Computed values

BiCuTe2 (Pnma) was studied in DFT (r2SCAN), where its V/N equals 30 Å³/atom. Within vdW-DF-cx, PtTe (R-3m) is found to have a V/N of 23 Å³/atom. Experimentally, it has a volume of 22.65 Å³/atom (diffraction). Within r2SCAN+U, GdFeO3-type TbVO3 is found to have a V/N of 11 Å³/atom. Hg8Zn3RuTe12 (P1) was studied in r2SCAN+rVV10, where its V/N equals 32 Å³/atom. SrNiAl4 (Cmcm) was studied in DFT (r2SCAN), where its V/N equals 19 Å³/atom. Within r2SCAN+rVV10, Ga2AlSb3 (#119) is found to have a V/N of 29 Å³/atom. Within DFT (r2SCAN), Ti6ZnSb (P-6m2) (no spin) is found to have a V/N of 17 Å³/atom. Ti2MoIn (Fm-3m) was studied in DFT (r2SCAN), where its V/N equals 17 Å³/atom. Zr31GeN32 (#221) was studied in DFT (r2SCAN), where its V/N equals 12 Å³/atom. A15 Nb3Pt was studied in DFT (PBEsol), where its V/N equals 17 Å³/atom. Experiment gives it a volume of 17.16 Å³/atom (diffraction). Within hybrid DFT (HSE06), Y16C7AsS8 (P-1) is found to have a V/N of 19 Å³/atom. Within DFT (r2SCAN), Hf5AgSn3 (P63/mcm) is found to have a V/N of 21 Å³/atom. LuCo2 (#194) was studied in DFT (r2SCAN), where its V/N equals 15 Å³/atom. Measurements on LuCo2 (Fd-3m) find a volume of 15.06 Å³/atom (diffraction). MgBe2Se3 (Cmc21) was studied in DFT (r2SCAN), where its V/N equals 20 Å³/atom. Sr3Ga2N4 (#52) was studied in hybrid DFT (HSE06), where its V/N equals 16 Å³/atom. ZrNb2C3 (#71) was studied in DFT (r2SCAN), where its V/N equals 12 Å³/atom. Within DFT (r2SCAN), Be15FeO16 (#8) is found to have a V/N of 7 Å³/atom. Within DFT (r2SCAN), Ba2TbSbO6 (#225) is found to have a V/N of 15 Å³/atom. Experiment gives Ba2TbSbO6 (Fm-3m) a volume of 15.09 Å³/atom (diffraction). Ga2SnTe (#122) was studied in DFT (r2SCAN), where its V/N equals 30 Å³/atom. Within r2SCAN+rVV10, YIrCu (Pnma) is found to have a V/N of 18 Å³/atom. Within DFT (r2SCAN), Ta3MnRu4 (#47) is found to have a V/N of 15 Å³/atom. Within DFT (r2SCAN), marcasite-type ruthenium diantimonide is found to have a V/N of 22 Å³/atom. In experiments on it, the volume is 21.05 Å³/atom (diffraction). ErFe3Ge2 (#194) was studied in DFT (r2SCAN), where its V/N equals 16 Å³/atom. Within r2SCAN+rVV10, Sc5Bi4Se (I4/m) is found to have a V/N of 25 Å³/atom.